Experimentally, CuTe (Pmmn) has a = 3.149, b = 4.086, c = 6.946 Å (on the paper's own axes). According to r2SCAN0, vulcanite cupric telluride has a lattice constant a of 3.087 Å, a b-axis lattice constant of 4.121 Å and a c of 7.381 Å.
Experiment gives FePS3 (C2/m) a = 5.947, b = 10.3, c = 6.722 Å (monoclinic C2/m layered, diffraction, on the paper's own axes). According to LAK, iron thiophosphate (FePS₃) (C2/m) has a lattice constant a of 5.986 Å, a b-axis lattice constant of 10.493 Å, a c of 6.907 Å and a unit-cell angle β of 106.89 degrees.
When RhAs3 (Im-3) is measured, a = 8.443 Å (skutterudite, 298 K). According to optB86b-vdW, rhodium triarsenide (RhAs₃) (Im3̄) has a lattice constant a of 8.518 Å.
Experiment gives Th3N4 (R-3m) a = 3.873, c = 27.384 Å (diffraction). At the optB88-vdW level, trithorium tetranitride (Th₃N₄) (R3̄m) shows a lattice constant a of 3.884 Å and a c of 27.422 Å.
In experiments on Ba2YInTe5 (Cmc21), a = 4.514, b = 20.087, c = 14.093 Å (153 K, diffraction, on the paper's own axes). According to r2SCAN+D4, Ba2YInTe5 (Cmc21) has a lattice constant a of 4.552 Å, a b-axis lattice constant of 20.326 Å and a c of 14.245 Å.
In the lab, GaS (P63/mmc) shows a = 3.585, c = 15.5 Å (hP8). At the PBE0 level, hexagonal gallium monosulfide shows a lattice constant a of 3.596 Å and a c of 17.323 Å.
Experimentally, CsSmGeSe4 (P212121) has a = 6.707, b = 7.067, c = 18.334 Å (298 K, diffraction, on the paper's own axes). According to HSE06, CsSmGeSe4 (P212121) has a lattice constant a of 6.836 Å, a b-axis lattice constant of 7.138 Å and a c of 18.704 Å.
In the lab, Na2WO4 (Fd-3m) shows a = 9.108 Å (spinel). According to PBE, sodium wolframate (Na₂WO₄) (Fd3̄m) has a lattice constant a of 9.247 Å.